## monoclinic Ge₂ZnO₃ (space group #11)
r2SCAN+rVV10 results
cell volume per atom: 14 Å³ per atom

## 4H-tin disulfide (space group #186), P = 4 GPa
rev-vdW-DF2 results
cell volume per atom: 21 Å³ per atom

## monoclinic Pd₅As (space group #12)
HSE results
cell volume per atom: 15 Å³ per atom
observed: Pd5As (C2): volume 14.81 Å³/atom (diffraction)

## tetragonal RuIrNi₄Al₂C (space group #123)
SevenNet-0 (machine-learned potential) results
cell volume per atom: 12 Å³ per atom

## Sr3Y2MoO9 (space group P-3m1)
r²SCAN results
cell volume per atom: 15 Å³ per atom

## tetragonal Ac₂HfN₂S₂ (space group #139), under uniaxial strain of +3% in the [001] direction
SevenNet-l3i5+D3(BJ) (machine-learned potential) results
cell volume per atom: 20 Å³ per atom

## orthorhombic SrAg₂SnS₄ (space group #23)
PET-OMAD-S+D3(BJ) (machine-learned potential) results
cell volume per atom: 22 Å³ per atom

## monoclinic ZrHfSe₄ (space group #10)
rev-vdW-DF2 results
cell volume per atom: 25 Å³ per atom

## In3AlSbP2As (space group Ima2), +1% biaxial strain in the (001) plane
HSE results
cell volume per atom: 27 Å³ per atom

## ZnGa2SSe3 (space group P1)
r²SCAN results
cell volume per atom: 23 Å³ per atom

## Sc2Ti2O7 (space group Fd-3m), at 16 GPa
rigid-ion Morse (force field) results
cell volume per atom: 10 Å³ per atom

## Y6Ir3CoNi2Zn3 (space group Imm2), -2.25% uniaxial strain along [001]
PET-MAD-S 1.6 (machine-learned potential) results
cell volume per atom: 19 Å³ per atom

## orthorhombic Nb₆Ni₃Pt (space group #38), P = 8 GPa
SevenNet-l3i5 (machine-learned potential) results
remark: doubtful: it relaxed to a cell whose proportions differ from the given one's by over 8%
cell volume per atom: 15 Å³ per atom

## Sc2GeTe4 (space group C2/m)
r²SCAN results
cell volume per atom: 30 Å³ per atom

## Al6N3P2As (space group Pmm2), at 16 GPa
SevenNet-l3i5 (machine-learned potential) results
cell volume per atom: 11 Å³ per atom

## trigonal Ba₃Ta₂CrO₉ (space group #164), under uniaxial strain of +2% in the [0001] direction
MACE-MPA-0 (machine-learned potential) results
cell volume per atom: 14 Å³ per atom

## cubic NiSeS (space group #198)
BEEF-vdW results
cell volume per atom: 17 Å³ per atom

## tetragonal RePd₅Si (space group #123)
GGA-PBEsol results
cell volume per atom: 15 Å³ per atom

## monoclinic CoPdSi₂ (space group #4)
r²SCAN results
cell volume per atom: 12 Å³ per atom

## MnAs (space group Pnma)
SevenNet-l3i5 (machine-learned potential) results
cell volume per atom: 14 Å³ per atom

## tetragonal SrPt₂SnGe (space group #129)
GGA-PBEsol results
cell volume per atom: 21 Å³ per atom

## gurimite (barium orthovanadate)
GGA-PBEsol results
cell volume per atom: 16 Å³ per atom
observed: volume 15.70 Å³/atom (diffraction)

## trigonal InBN₂ (space group #156)
PET-MAD-S 1.6 (machine-learned potential) results
cell volume per atom: 11 Å³ per atom

## monoclinic Mo₂Re₂S₅TeSe₂ (space group #6), under uniaxial strain of +0.5% in the [100] direction
r2SCAN+D3(BJ) results
cell volume per atom: 19 Å³ per atom